r²SCAN+D3(BJ) gives the neutral Vac_P defect (next to 2 Ga and 2 In) in InGa2P2Sb (Cm, monoclinic) (36-atom cell, from the pure elements) (remark: doubtful) a ΔEf of 2.97 eV.
DFT (PBEsol) predicts that the (001) face of YCo4Sn2Ge4 (I-42m, tetragonal) (12.5 Å film) has a surface energy of 1.42 J/m².
In experiments on undoped LiCoPO4 (Pnma), the optical gap is 4.6 eV (powder, main absorption edge in diffuse reflectance). DFT (r2SCAN) predicts that the neutral Li_P defect in LiCoPO4 (C2/c, monoclinic) (42-atom cell) has a calculated maximum gap around the Fermi energy of 0.581 eV and a calculated E_LUMO − E_HOMO of 0.581 eV.
DFT (PBEsol) gives the (110) face of CrTi2Te4 (C2/m, monoclinic) (10.8 Å film) a surface energy of 0.71 J/m².
PET-MAD-S 1.6 (machine-learned potential) gives the Lu_La defect in La3ZnAlS7 (P6_3, hexagonal) (1 in 12) a ΔE_sub of 1.06 eV.
hybrid DFT (HSE06) gives the (100) face of KScRu2O6 (Imm2, orthorhombic) (8.4 Å film) an IP of 5.13 eV.
DFT (PBEsol) predicts that Ga substituting for Ti in Ti3Se4 (P63/m) (16.7% Ga) has a density of electronic states g(E) within roughly 0.4 eV on either side of the Fermi level of 0.645 states/eV per atom.
DFT (r2SCAN) gives CaSc2In3 (P4/mmm, tetragonal) a volume of 24.2 Å^3/atom.
hybrid DFT (HSE06) gives the (100) surface of K2MgGeS4 (I-42m) (3.8 Å film) an electron affinity χ of 2.73 eV.
DFT (r2SCAN) predicts that the (11-20) surface of CaAl2Si2-type BaMg2As2 (P-3m1) (11.2 Å film) has an IP of 4.08 eV.
DFT (PBEsol) gives a film, in (11-20) orientation, of SrAgCu (about 11 Å thick, with Pd for the outermost Ag) an E_vac − EF of 3.28 eV.
r²SCAN+SOC predicts that the neutral Vac_Ge defect (site 5 of 9) in SnGe9Si2 (Cm, monoclinic) (36-atom cell, from the pure elements) (remark: doubtful: it includes the strain energy of another functional's geometry) has a ΔEf of 2.94 eV.
As measured, TaSe2 (P63/mmc) has a work function of 5.5 eV (film, 4 layers, in-situ ultraviolet photoemission). rev-vdW-DF2 predicts that a two-dimensional structure of TaSe2 (Cmce, orthorhombic) (1 layer) has an E_vac − EF of 5.61 eV.
DFT (PBEsol) gives CaZnO2 (Pmmn) a volume of 11.5 Å^3/atom.
DFT (PBEsol) predicts that the (110) face of VMo (Pm-3m, cubic) (12.9 Å film) has a density of electronic states g(E) within roughly 0.2 eV on either side of the Fermi level of 0.879 states/eV per atom.
DFT (r2SCAN) predicts that Sc3Ru2NiSn3 (P-62m, hexagonal) has a ΔEf of -0.62 eV atom⁻¹.